γ′-Fe4N in Pm-3m, #221 (without spin polarization) was studied in DFT (PBE), where its unit cell dimension a equals 3.664 Å, its density equals 8.013 g/cm^3 and its mean NN distance equals 1.984 Å. Measurements on Fe4N (E2_1 cubic, Pm-3m) find a density of 7212 kg/m³. Measurements on Fe4N (γ' (cubic), Pm-3m) find a = 3.8 Å.
Within vdW-DF-C09, BN in P63/mmc, #194 (biaxial ε∥ = +0.5%, (0001) plane) is found to have an effective mass of electrons of 0.54 m_0.
VPbS2 in P63/mmc (-2% biaxial strain in the (11-20) plane) was studied in r2SCAN meta-GGA, where its volume per atom equals 19.6 Å^3/atom.
BaCd10La in Pmmm, #47 was studied in DFT (PBE), where its volume per atom equals 25.3 Å^3/atom.
MgZnS2 in P3m1 was studied in DFT (PBE), where its lowest zone-center optical phonon frequency (negative if imaginary) equals 76.47 cm^-1.
Ga2AlAs3 in Imm2 (-0.8% uniaxial strain along [010]) was studied in PET-OMat-S (machine-learned potential), where its volume per atom equals 23.6 Å^3/atom.
SSe3TeZn5 in Imm2, #44 (biaxial ε∥ = -1.6%, (001) plane) was studied in r2SCAN meta-GGA, where its calculated Eg (direct) equals 1.440 eV.
Within RPBE, Cl4CuIn in Cmmm, #65 (at 6 GPa) is found to have a volume per atom of 22.3 Å^3/atom.
Co2Fe3Mn in P4/mmm, #123 (biaxial ε∥ = -1%, (001) plane) was studied in MEAM (force field), where its volume per atom equals 11.7 Å^3/atom.
Cu3Ni in Pmmm, #47 was studied in PET-OMat-S (machine-learned potential), where its formation enthalpy equals 0.01 eV per atom.
CuMnSb in I-4m2, #119 (under biaxial strain of +2% in the (001) plane, other dimensions fixed) was studied in DFT (PBE), where its DOS near EF (about ±0.4 eV) equals 0.366 states/eV per atom, its maximum site-projected spin moment equals 3.998 Bohr magnetons, its strain energy equals 7.044 meV per atom and its mean biaxial stress (tension positive) equals 3.062 GPa. In the lab, unstrained CuMnSb (F-43m) shows an ordered moment of 3.4 μB (for Mn, 10 K, time-of-flight neutron powder diffraction refinement).
L10 FeNi (+1.8% shear, axes [110] and [001]) was studied in CHGNet 0.3.0 (machine-learned potential), where its strain energy equals 0.606 meV per atom and its shear stress σs equals 0.991 GPa.
Within SevenNet-0 (machine-learned potential), NiW2 in Fm-3m is found to have a lowest zone-center optical phonon frequency (negative if imaginary) of 81.63 cm^-1.
Within DFT (PBEsol), AlGaSb2 in P-4m2, #115 is found to have an effective mass of electrons of 0.11 m_0.
fcc Fe was studied in PET-OMat-S (machine-learned potential) (remark: not the ground state), where its volume per atom equals 10.3 Å^3/atom. As measured, it has a volume of 11.58 Å³/atom (diffraction).
O3PbSn in P4mm, #99 was studied in rev-vdW-DF2 (remark: doubtful), where its directional harmonic mean hole mass ⟨1/mh*⟩⁻¹ equals 1.722 m_0.
Within r2SCAN meta-GGA, Ba3MgNb2O9 in P-3m1, #164 (at 2.5 GPa) (remark: doubtful) is found to have a directional harmonic mean hole mass ⟨1/mh*⟩⁻¹ of 1.279 m_0.
O2Sn in P42/nmc, #137 was studied in HSE06 hybrid DFT, where its calculated VBM–CBM gap equals 2.65 eV. In experiments on O2Sn (rutile, P42/mnm), the band gap is 3.5 eV.
α-Fe2O3 was studied in rigid-ion Morse (force field), where its volume per atom equals 9.5 Å^3/atom. In experiments on it, the volume is 10.06 Å³/atom (diffraction).
Within vdW-DF2, C3Si2Zr in P3m1, #156 (remark: doubtful: it includes the strain energy of another functional's geometry) is found to have a formation enthalpy of 0.46 eV per atom.
Ag3Cu3Sn2 in Pmm2, #25 (biaxial ε∥ = -1%, (001) plane) was studied in DFT (PBEsol) (remark: doubtful), where its strain energy equals 1.231 meV per atom.
Within DFT (PBE), O6Pb2TiZr in Fm-3m, #225 is found to have a volume per atom of 13.5 Å^3/atom.
zinc-blende CdSe in F-43m was studied in r2SCAN meta-GGA, where its Poisson's ratio from the Hill-averaged bulk and shear moduli equals 0.368, its longitudinal wave velocity of the polycrystalline aggregate equals 3.622 km/s, its isotropic aggregate VS equals 1.657 km/s and its θD^el equals 181.1 K. As measured, CdSe (P63mc) has a Poisson's ratio of 0.37, a longitudinal speed of sound of 3.57 km/s (single crystal, low temperature, resonant Brillouin scattering), a transverse speed of sound of 1.54 km/s (300 K) and a Debye temperature of 181 K.
Ga2MoO6 in P42/mnm was studied in DFT (PBE), where its c13 equals 128.8 GPa, its c33 equals 395.6 GPa, its c44 equals 82.20 GPa, its Poisson's ratio from the Hill-averaged bulk and shear moduli equals 0.294, its longitudinal wave velocity of the polycrystalline aggregate equals 7.315 km/s and its isotropic aggregate VS equals 3.952 km/s.